Si9Ge3N16 in P1, neutral nitrogen vacancy (V_N) (site 5 of 16), 28-atom supercell, elemental reference states by DFT-PBE -> formation energy 4.17 eV
PdNiGeSi in Pmn2_1, (0 1 0) surface, 10.9 Å thin film by DFT-PBEsol -> D(E) averaged from about 0.2 eV below to about 0.2 eV above E_F 0.411 states/eV per atom
CuAl2-type FeGe2 by DFT-PBE (remark: not the ground state) -> D(E) averaged from about 0.2 eV below to about 0.2 eV above E_F 0.455 states/eV per atom, spin polarization near the Fermi level -17.23 %, highest spin magnetic moment among all atomic sites 1.307 Bohr magnetons; vs measured: ordered moment 1.2 μB (for Fe)
LaAlO3 in Cmcm, Zn substituting for Al (site 2 of 2), 1 in 6 by DFT-r2SCAN -> total magnetic moment per cell 0.999 Bohr magnetons, highest spin magnetic moment among all atomic sites 0.202 Bohr magnetons
YAlO3 perovskite, (1 0 0) surface, 10.7 Å thin film by DFT-PBEsol -> surface formation energy 1.60 J/m²
Ba3Hf2SnO9 in P4/mmm, oxygen-site nitrogen (N_O) (site 2 of 4), doped with 11.1% nitrogen by SCAN -> total magnetic moment per cell 1 Bohr magnetons, highest spin magnetic moment among all atomic sites 0.605 Bohr magnetons
Hg3STe2 in P3m1, Cd substituting for Hg (next to 4 Te), 1 in 12 by DFT-PBE (remark: doubtful: it includes the strain energy of another functional's geometry) -> substitution energy E_sub -0.35 eV
Ga2PSb in R3m, phosphorus-site sulfur (S_P) (site 1 of 2), doped with 12.5% sulfur by DFT-PBE -> length of lattice vector a 4.180 Å, unit-cell edge length c 40.63 Å, mean dopant–neighbour distance over the 4 closest atoms 2.570 Å, relative variation of the volume per atom 1.292 %
anatase TiO2 in I41/amd, (110) surface, 6.7 Å film by PBE+U (remark: doubtful: it includes the strain energy of another functional's geometry) -> surface formation energy 1.48 J/m²; vs measured: TiO2 (anatase, I41/amd): mean surface energy 0.74 J/m² (anhydrous surface)
LiI, (110)-oriented slab, ~11 Å thick, outermost I replaced by Br by PBE+D3(BJ)+SOC -> ionization potential 4.87 eV
HfTi2N2O in I4mm, (1 1 0) surface, 4.3 Å thin film by DFT-PBEsol -> work function 2.65 eV
MgSn5O6 in Pmm2 by rVV10 -> calculated band gap 0.49 eV
LaAu3 in P6_3/mmc, (0001) surface, 9.4 Å thin film by DFT-PBEsol -> average nearest-neighbour interatomic distance 2.941 Å, separation of the film's two opposite outermost atomic planes 7.001 Å, smallest interatomic separation 2.895 Å
CuAl5 in Cmmm, copper-site lithium (Li_Cu), site fraction 1/6 by DFT-PBEsol -> substitution energy E_sub 0.02 eV
Pb6SnGeI16, sheet by r2SCAN+D3(BJ) (remark: doubtful: it includes the strain energy of another functional's geometry) -> enthalpy of formation -0.85 eV atom⁻¹
SnSi2Ge3 in P3m1, (11-20) surface, H-passivated thin film, t = 6.1 Å by DFT-r2SCAN -> surface energy γ relative to the bulk crystal and gas-phase H2 0.208 J/m²
ZrPtSe3Te in P3m1, neutral Zr-on-Pt antisite, 24-atom cell by PBE+D3(BJ) -> D(E) averaged from about 0.4 eV below to about 0.4 eV above E_F 0.291 states/eV per atom
zinc-blende GaP, (1 1 0) surface, 15.6 Å thin film by DFT-PBEsol -> EA 4.08 eV; vs measured: electron affinity 3.74 eV ((110) face, photoemission ionisation energy less the band gap)
Zr2CS MAX phase in P6_3/mmc, carbon-site nitrogen (N_C), doped with 25% nitrogen by DFT-r2SCAN -> length of lattice vector a 3.424 Å, unit-cell edge length c 12.13 Å, mean dopant–neighbour distance over the 6 closest atoms 2.293 Å, relative variation of the volume per atom -0.856 %
4H-Ge, neutral vacancy (V_Ge) (site 1 of 2), 32-atom supercell by DFT-PBEsol -> average outward displacement of the defect's nearest neighbors -0.316 Å, maximum displacement of a host atom from its unrelaxed position 0.489 Å
InBP2 in R3m by MACE-MPA-0 (machine-learned potential) (remark: without LO-TO splitting) -> highest-frequency Γ mode without LO–TO splitting 596 cm^-1
HfVO4 in P2_1 by DFT-r2SCAN -> highest spin magnetic moment among all atomic sites 0.849 Bohr magnetons
CaCdF4 in Pmmn, (1 0 0) surface, 7.8 Å thin film by PBE0@PBE -> calculated lowest direct bandgap 6.684 eV
LiInTe2 in P3m1, neutral In vacancy, 36-atom cell by DFT-PBE (remark: doubtful) -> total magnetic moment per cell 0.416 Bohr magnetons, highest spin magnetic moment among all atomic sites 0.027 Bohr magnetons